- Br3F (Cmc21): r2SCAN+D3(BJ) E_f -0.50 eV atom⁻¹
- Sn2Rh3Ba (P6/mmm): PET-OMAD-S (machine-learned potential) E_f -0.54 eV atom⁻¹
- Ga4Mn3 (Immm): DFT (r2SCAN) (remark: doubtful: it includes the strain energy of another functional's geometry) E_f -0.06 eV atom⁻¹
- AgTi (P4/mmm): PET-OMat-S (machine-learned potential) E_f 0.07 eV atom⁻¹ [measured: AgTi (P4/nmm): formation enthalpy -3.199 kJ/mol (powder, direct synthesis calorimetry)]
- Ni4Co3Hf2 (C2/m): SevenNet-l3i5 (machine-learned potential) E_f -0.42 eV atom⁻¹
- Al5Cu3NiIr (P4mm): DFT (r2SCAN) E_f -0.48 eV atom⁻¹
- Au2SrF12 (P-4m2): PET-MAD-S 1.6+D3(BJ) (machine-learned potential) E_f -1.68 eV atom⁻¹
- Al5N3PAs (C2221): DFT (PBEsol) E_f -0.83 eV atom⁻¹
- ReW2TaS8 (Cm): r2SCAN+D3(BJ) E_f -0.92 eV atom⁻¹
- CrTi3Zr2 (R-3m): PET-OMat-S (machine-learned potential) E_f 0.08 eV atom⁻¹
- NiVSc2O6 (P21/c): DFT (PBEsol) (remark: doubtful) E_f -2.69 eV atom⁻¹
- LaGe4C4 (P-6m2): SCAN (remark: doubtful: it includes the strain energy of another functional's geometry) E_f 0.74 eV atom⁻¹
- ordered TaPtSe2.5Te1.5 (P3m1): r2SCAN+rVV10 E_f -0.50 eV atom⁻¹
- C6H6B2F2O4 (P-1): r2SCAN+D4 E_f -0.97 eV atom⁻¹
- UCr4C4 (I4/m): DFT (r2SCAN) E_f -0.14 eV atom⁻¹
- SrPtTl6 (P4/mmm): MACE-MPA-0 (machine-learned potential) (remark: doubtful: it relaxed to a cell whose proportions differ from the given one's by over 8%) E_f -0.10 eV atom⁻¹
- Sc4AgZn2Al (C2): PET-MAD-S 1.6 (machine-learned potential) E_f -0.42 eV atom⁻¹
- ordered ScSi0.25Ge0.75 (Cm): DFT (PBEsol) E_f -0.91 eV atom⁻¹
- Cs3AsF6 (Fm-3m): DFT (PBEsol) E_f -2.52 eV atom⁻¹
- KSb (P21/c): DFT (PBEsol) E_f -0.42 eV atom⁻¹ [measured: formation enthalpy -0.4271 eV/atom (298.15 K, National Bureau of Standards selected value)]
- AuUC2 (P4/nmm): hybrid DFT (HSE06) (remark: doubtful) E_f 0.18 eV atom⁻¹
- PbIr7 (Fm-3m): DFT-LDA (remark: doubtful: it includes the strain energy of another functional's geometry) E_f 0.29 eV atom⁻¹
- Ca3Nb2O8 (R-3m): SevenNet-0 (machine-learned potential) E_f -2.84 eV atom⁻¹
- WPbS2Se2 (P-3m1): hybrid DFT (HSE06) (remark: doubtful: it includes the strain energy of another functional's geometry) E_f -0.01 eV atom⁻¹
- ordered Hg0.4Zn0.6S0.2Te0.8 (R3m): PET-MAD-S 1.6 (machine-learned potential) E_f -0.44 eV atom⁻¹
- AlB6As7 (R3): DFT (PBEsol) E_f 0.01 eV atom⁻¹
- SrAuSeF (P4/nmm): DFT (r2SCAN) E_f -2.11 eV atom⁻¹
- Cs4MgCdPb2 (C2/m): r2SCAN+rVV10 (remark: doubtful: it includes the strain energy of another functional's geometry) E_f -0.25 eV atom⁻¹
- GaAlNiY (Cmc21): MS-B86bl E_f -0.69 eV atom⁻¹
- ordered AuAl0.25Ga0.75O2 (P1): DFT (PBEsol) E_f -1.13 eV atom⁻¹
- In3Ga3PSb5 (Pm): DFT (r2SCAN) E_f -0.24 eV atom⁻¹
- Ni2GaSnAl (P21/m): mBEEF (remark: doubtful: it includes the strain energy of another functional's geometry) E_f -0.45 eV atom⁻¹